Calculated properties

compound  symmetry  case  theory  remark  result  expt.
zinc scandium titanium oxide (ZnSc2TiO6)  R3  -  LDA  -  electron effective mass 1.81 m_e  -
W3MoS2Se6  Pm  +3% uniaxial strain along [010]  GFN1-xTB (tight binding)  -  volume 18.9 Å³/atom  -
InSbSe2Te  R3m  -2% biaxial strain in the (0001) plane  HSE06@PBE  doubtful: the step to a band edge, which was taken from another method's bands, may not hold here  calculated band gap 0.38 eV  -
Na3Cr3GeO8  P2/m  -  PBEsol  doubtful  electron effective mass 1.07 m_e  -
WMoS4  C2/m  at 3 GPa  GFN1-xTB (tight binding)  -  calculated smallest direct gap 1.841 eV  WMoS4 (alloy, P63/mmc) at ambient pressure: smallest direct gap 1.92 eV (80 K, reflectance)
In4Al2As5Sb  Cm  +2% biaxial strain in the (100) plane, other dimensions held  r2SCAN  -  calculated band gap 0.41 eV  -
W  Fm-3m  -  PBE  -  density of states within about 0.2 eV of the Fermi level 1.300 states/eV per atom; mean Fermi velocity 4.684 10⁵ m/s  -
titanium tungsten oxide (TiWO5)  I4mm  -  PBEsol  doubtful  electron effective mass 0.37 m_e  -
tungsten nitride (W2N)  I4_1/amd  -  PW91  doubtful: it includes the strain energy of another functional's geometry  formation energy -0.19 eV/atom  W2N (Fm-3m): formation enthalpy -17 kcal/mol (298 K)
Mg2Cd2SSeTe2  Pmm2  +0.5% biaxial strain in the (001) plane  HSE06@PBE  -  calculated band gap 1.88 eV  -
Ti2S2SeTe  P3m1  -  vdW-DF-cx  doubtful: it includes the strain energy of another functional's geometry  formation energy -1.26 eV/atom  -
Ti2SiO6  C2  -2% uniaxial strain along [001]  r2SCAN  doubtful  hole mass (harmonic mean over directions) 2.148 m_e  -
YNbN2S  P-6m2  +1% uniaxial strain along [0001]  PBE  -  energy relative to the unstrained cell 0.734 meV/atom; uniaxial stress, positive in tension 1.686 GPa  -
SnGeBi4Te8  -  sheet  PBEsol  doubtful: the gap is so narrow that the bands may be inverted  electron effective mass 0.09 m_e  -
ZrW3O8  P1  -  PET-MAD-S 1.6 (machine-learned potential)  -  lowest optical phonon at the zone centre (negative if imaginary) 130.6 cm⁻¹  -
alpha-Sn  Fd-3m  +0.8% uniaxial strain along [001]  GFN1-xTB (tight binding)  without LO-TO splitting  highest zone-center phonon 215 cm-1  Sn (diamond cubic (alpha-Sn), Fd-3m): highest zone-centre phonon 198 cm⁻¹ (film, 300 K, Raman spectroscopy)